First-principles data

Calculations on MgLaNi2P2 (P-3m1) (-0.5% isotropic strain within the (11-20) plane) with MS0 yield a theoretical band gap of 0.00 eV.

Calculations on wurtzite BP (P63mc) (+0.8% uniaxial strain along [0001]) with DFT-LDA yield a volume of 11.4 Å³ per atom. Experiment gives unstrained BP (F-43m) a volume of 11.77 Å³/atom (diffraction).

Calculations on germanium-III (+1.5% isotropic strain within the (001) plane) with GFN1-xTB (tight binding) yield an energy relative to the unstrained cell of 4.341 meV/atom and a mean in-plane stress, positive in tension of 2.020 GPa.

Calculations on Ba2V2Se2OF2 (I4/mmm) with MACE-MPA-0 (machine-learned potential) (remark: not the ground state) yield a lowest optical phonon at the zone centre (negative if imaginary) of 80.80 cm⁻¹.

Calculations on copper(III) fluoride (CuF3) (R-3c) (+1.2% isotropic strain within the (10-10) plane) with DFT (PBEsol) yield an energy relative to the unstrained cell of 1.110 meV/atom and a mean in-plane stress, positive in tension of 1.242 GPa.

Calculations on titanium diselenide (TiSe2) (Fd-3m) with HSE06 hybrid DFT (remark: without LO-TO splitting) yield a top optical phonon of 320 cm⁻¹.

With r2SCAN meta-GGA, we obtain for IrPd (P-6m2) a resistivity from phonons at 300 K (in the basal plane) of 27.37 μΩ cm, a resistivity from phonons at 300 K (along c) of 21.75 μΩ cm, an electron-phonon coupling constant λ of 0.824 and an electrons' mean free path at 300 K of 2.459 nm.

Calculations on Mn2FeC6As6 (P-31m) with HSE06 hybrid DFT yield a theoretical band gap of 0.67 eV.